First-principles data

DFT (PBEsol) run on Sr5Bi3 [P63/mcm] finished: formation energy per atom = -0.93 eV/atom
DFT (PBEsol) run on ZrNbNi₆ intermetallic [P6̄m2] finished: computed energy gap = 0.00 eV
r2SCAN meta-GGA run on Nb₅Ge (niobium germanide) [Cmmm] finished: shear modulus G = 49 GPa, elastic modulus (E) = 135 GPa
DFT (PBEsol) run on Ni₇PdSi₈ (nickel palladium silicide) [P1̄], (110) slab, no spin finished: surface energy = 2.00 J/m²
HSE06 hybrid DFT run on Pb3TiO5 [Pnma] finished: computed min. direct gap = 2.98 eV
r2SCAN meta-GGA run on Tb2PtAl4Si2 [I4/mmm], (114) surface finished: surface energy = 1.22 J/m²
r2SCAN meta-GGA run on Hf7N [R-3] finished: bulk elastic modulus = 127 GPa
HSE06 hybrid DFT run on Cs₂PbO₃ (cesium lead oxide) [Cmcm] finished: computed min. direct gap = 2.90 eV, computed E_gap with SO coupling = 2.88 eV
r2SCAN meta-GGA run on neodymium sesquisulfide [Pnma] finished: D_calc = 5.35 g cm⁻³, energy relative to competing phases = -54 meV/atom [measured: density 5.5 g/cm³ (orthorhombic)]
derived from HSE06, and from the study of doping limits (r2SCAN+rVV10, against HSE06's band edges) run on Cu2ZnIn2S5 [C2221] finished: separation of the n-type and p-type Fermi-level pinning energies = 1.07 eV
r2SCAN+rVV10 run on sodium perrhenate [I4₁/a] finished: bulk elastic modulus = 38 GPa
r2SCAN meta-GGA run on LaCdO (lanthanum cadmium oxide) [P4/nmm], (101) slab finished: surface energy = 0.62 J/m²
r2SCAN meta-GGA run on La₇Ti₈MoSb₈O₄₈ [P312], (101̄0) slab (remark: may be polar) finished: surface energy = 1.10 J/m²
r2SCAN meta-GGA run on LaPm₂Si₄ (lanthanum promethium silicide) [Immm] finished: formation energy per atom = -0.82 eV/atom
RPBE run on β-gallium(III) nitride, (110) slab (remark: on (110), with the saddle 0.87 eV below the gas) finished: DFT-RPBE H₂O dissociation barrier starting from the gas-phase molecule = 0.00 eV
r2SCAN meta-GGA run on Mg15CdB144N16 [R3m] finished: formation energy per atom = -0.42 eV/atom
r2SCAN meta-GGA run on ThPd₂Si₂ (thorium palladium silicide) [I4/mmm] finished: shear modulus G = 68 GPa, elastic modulus (E) = 179 GPa
r2SCAN+rVV10 run on Rb2Pt2Ge [R-3m] finished: formation energy per atom = -0.27 eV/atom
r2SCAN meta-GGA run on xenotime-type scandium orthophosphate finished: atomic volume = 10.5 Å3/atom [measured: volume 10.43 Å³/atom (diffraction)]
r2SCAN meta-GGA run on Rb₂Pb₂O₃ (rubidium lead oxide) [I2₁3], (301) slab (remark: may be polar) finished: surface energy = 0.48 J/m²
r2SCAN+rVV10 run on In2TeSe [P-6m2] finished: D_calc = 5.58 g cm⁻³, energy relative to competing phases = 19 meV/atom, cohesive energy (E_coh) = 3.15 eV/atom
r2SCAN+U run on MnFeNb₄O₁₂ (manganese iron niobium oxide) [P2₁2₁2] finished: site magnetic moment (max.) = 4.19 μ_B, magnetic polarization J = 0.00 T, FM stabilisation energy against the most favourable competing order = -1 meV per magnetic atom
r2SCAN+U run on barium tetratitanate [Pmmn] finished: computed energy gap = 3.39 eV [measured: band gap 3.7 eV]
r2SCAN meta-GGA run on Ag₂BeSnTe₄ (silver beryllium tin telluride) [I4̄] finished: high-frequency dielectric constant ε_∞ (r2SCAN) = 10.82